formula & symmetry & case & observed & method & remark & result \\
\hline
SrSc$_{2}$O$_{4}$ (strontium scandate) & C2/m & - & - & mTASK & doubtful & hole mass (harmonic mean over directions) 3.076 m_e \\
TaIr$_{5}$ & Cmmm & (001) plane strained biaxially by +1.5% & - & r2SCAN meta-GGA & - & density of states within about 0.2 eV of the Fermi level 0.587 states/eV per atom; energy relative to the unstrained cell 12.62 meV/atom; mean in-plane stress, positive in tension 8.754 GPa \\
ZrSnBr$_{8}$ & P2 & - & - & B3LYP+SOC & - & calculated band gap 3.03 eV \\
KGaSnS4 & I-4 & - & - & r2SCAN+D3(BJ) & - & volume 27.5 Å³ per atom \\
Ag$_{3}$PS$_{4}$ (silver thiophosphate) & Pmn2$_{1}$ & (100) plane strained biaxially by -0.5% & unstrained Ag3PS4 (Pmn21): volume 21.32 Å³/atom (diffraction) & DFT (PBEsol) & - & volume 20.6 Å³ per atom \\
CsGeSeS$_{2}$ & P1 & - & - & DD-RSH-CAM & - & calculated band gap 3.69 eV \\
Cd$_{5}$Hg$_{2}$S$_{6}$Se & Imm2 & - & - & DFT (PBEsol) & - & volume 25.4 Å³ per atom \\
Sr2AuAs & R3m & - & - & DFT (PBEsol) & - & transverse speed of sound in a polycrystal 1.609 km/s; elastic Debye temperature 169.0 K \\
InZnF$_{3}$ & Pm-3m & - & - & HSE06 hybrid DFT & - & calculated band gap 3.64 eV \\
K$_{3}$NaMoWO$_{8}$ & P3m1 & under uniaxial strain of +0.5% in the [11-20] direction & - & DFT (PBEsol) & - & lowest optical phonon at the zone centre (negative if imaginary) -37.59 cm⁻¹ \\
HfZr$_{2}$TiO$_{8}$ & Pm & under an applied pressure of 1.5 GPa & - & MACE-MPA-0 (machine-learned potential) & - & volume 20.3 Å³ per atom \\
delafossite copper aluminum oxide & R-3m & under uniaxial strain of -1% in the [0001] direction & - & CAM-B3LYP & - & calculated band gap 6.98 eV \\
CoIr$_{7}$ & Fm-3m & - & - & HSE06 hybrid DFT & - & bulk modulus 351 GPa \\
1T-hafnium diselenide & - & - & - & DFT-LDA & without LO-TO splitting & highest zone-center phonon frequency 220 cm⁻¹ \\
MgV$_{4}$GaC$_{2}$ & P-6m2 & - & - & HSE06 hybrid DFT & - & volume 12.3 Å³ per atom \\
CoSi & Pnma & - & - & DFT (PBEsol) & - & volume 11.3 Å³ per atom \\
CdGe$_{2}$ZnO$_{4}$ & Pm & - & - & MACE-MPA-0 (machine-learned potential) & - & volume 15.8 Å³ per atom \\
YSc$_{2}$N & R-3m & - & - & MACE-MPA-0 (machine-learned potential) & without LO-TO splitting & highest zone-center phonon frequency 375 cm⁻¹ \\
BaSn$_{2}$O$_{3}$ & C2/c & - & - & DFT (PBEsol) & - & static dielectric constant 18.4 \\
Ir2Ni4In2BC & I4/mmm & - & - & r2SCAN meta-GGA & - & density 11.56 g/cm³; mean distance to the nearest neighbour 2.123 Å; lattice constant a 5.569 Å; lattice constant c 8.071 Å; mean distance from B to its 6 nearest neighbours 2.016 Å; mean distance from C to its 6 nearest neighbours 1.955 Å \\
CaYCuSi & F-43m & - & - & r2SCAN+rVV10 & - & formation energy -0.39 eV per atom \\
PdIrGeSi & Cmmm & - & - & r2SCAN+SOC & doubtful: it includes the strain energy of another functional's geometry & formation energy -0.20 eV per atom \\
In$_{6}$ZnGeN$_{8}$ & P-42m & using the Sc$_{6}$ZnGeN$_{8}$ cell parameters & - & r2SCAN+D3(BJ) & - & calculated smallest direct gap 0.190 eV \\
CsCdTlCl$_{6}$ & P312 & - & - & r2SCAN+rVV10 & - & mean electron effective mass 1.13 electron masses \\